First-principles data

Sc substituting for Sn in CaSnO3 (space group R-3) (12.5% Sc) was studied in SCAN+rVV10, where its net spin moment of the cell equals 1 μB and its largest spin moment on one atom equals 0.141 μB. Within r²SCAN, a neutral tantalum vacancy defect in trigonal TaW₄MoN₆ (space group No. 156) (simulation box of 48 atoms) is found to have a density of states within about 0.4 eV of the Fermi level of 0.568 states/eV per atom. A freestanding sheet of rhombohedral germanium diiodide (space group No. 166) (2 monolayers) was studied in HSE06, where its computed band gap equals 2.72 eV. Experiment gives bulk GeI2 (P-3m1) a band gap of 2.59 eV (optical measurement). Within PET-MAD-S 1.6 (machine-learned potential), monoclinic YSc₅S₆ (space group No. 12) is found to have a shear modulus (Hill average) of 54.87 GPa, a Young's modulus (Hill average) of 139.1 GPa, a Poisson's ratio (Hill average) of 0.268, a longitudinal speed of sound in a polycrystal of 6.722 km/s, a transverse speed of sound in a polycrystal of 3.787 km/s and an elastic Debye temperature of 476.0 K. Within r²SCAN, a (1 0 0)-oriented surface of tetragonal MnGaGe (space group No. 139) (7.8 Å thick film) is found to have a density of states within about 0.2 eV of the Fermi level of 0.532 states/eV per atom and a largest spin moment on one atom of 3.937 μB. Within vdW-DF3-opt1, monoclinic Si₄CSnGe₂ (space group No. 8) is found to have an energy of formation of 0.32 eV per atom. Within HSE06, a neutral lithium vacancy defect in tetragonal Li₂HgBr₄ (space group No. 111) (pure-element reservoirs, 28-atom supercell) (remark: doubtful: it includes the strain energy of another functional's geometry) is found to have a defect formation energy of 4.79 eV. A (110)-oriented film of Sr₂Sn₂Bi (thickness t ≈ 9 Å (ordered-cell indices), Cd substitution at the outermost Sn sites) was studied in TM (remark: doubtful), where its density of states within about 0.2 eV of the Fermi level equals 0.606 states/eV per atom. TaMo2ReSe8 (space group Pmm2) was studied in r²SCAN, where its density of states within about 0.4 eV of the Fermi level equals 0.388 states/eV per atom, its spin polarisation near the Fermi level equals 5.16 % and its largest spin moment on one atom equals 0.315 μB. Within HSE06, iridium substituting for tantalum in θ-tantalum nitride (1 of 18 replaced) is found to have a density of states within about 0.4 eV of the Fermi level of 0.046 states/eV per atom. Iron substituting for manganese in cubic HfMn₄Al (space group No. 216) (1 of 16 replaced) was studied in r²SCAN (remark: doubtful), where its lattice constant a equals 6.994 Å, its mean distance from the doped site to its 6 nearest neighbours equals 2.439 Å and its change in volume per atom equals 9.561 %. Within HSE06, tetragonal Ti₄Al₅ (space group No. 139) is found to have a computed band gap of 0.00 eV. Within optB86b-vdW, a (1 0 0)-oriented surface of tetragonal YNi₄Sb₂ (space group No. 136) (7.4 Å thick film) is found to have a work function of 4.61 eV. Within r²SCAN, a (1 1 0)-oriented surface of Heusler TaNi₂Al (6.3 Å thick film) is found to have a density of states within about 0.2 eV of the Fermi level of 0.854 states/eV per atom. Within r²SCAN, copper substituting for magnesium in cubic MgTi₃C (space group No. 221) (1 of 7 replaced) is found to have a density of states within about 0.4 eV of the Fermi level of 0.584 states/eV per atom. A (100)-oriented film of Ca₂AlF₈ (film thickness ~13 Å, plane indexed on the ordered lattice) was studied in optB88-vdW, where its density of states within about 0.2 eV of the Fermi level equals 1.011 states/eV per atom.